Benchmark for MgAu2Ga (P63/mmc)

Volume: calculated: PBEsol 17.85 Å³/atom; WC 18.1 Å³/atom; SevenNet-l3i5 (machine-learned potential) 18.88 Å³/atom; PET-OMAD-S (machine-learned potential) 17.8 Å³/atom; r2SCAN+rVV10 17.85 Å³/atom; PBE 18.74 Å³/atom; r2SCAN 18.09 Å³/atom; PET-OMat-S (machine-learned potential) 18.66 Å³/atom | measured: 17.91 Å³/atom (297 K, diffraction)
Lattice constant c: calculated: r2SCAN 8.698 Å | measured: 8.54 Å (297 K, X-ray diffraction)
Lattice constant a: calculated: r2SCAN 4.379 Å | measured: 4.402 Å (297 K, diffraction)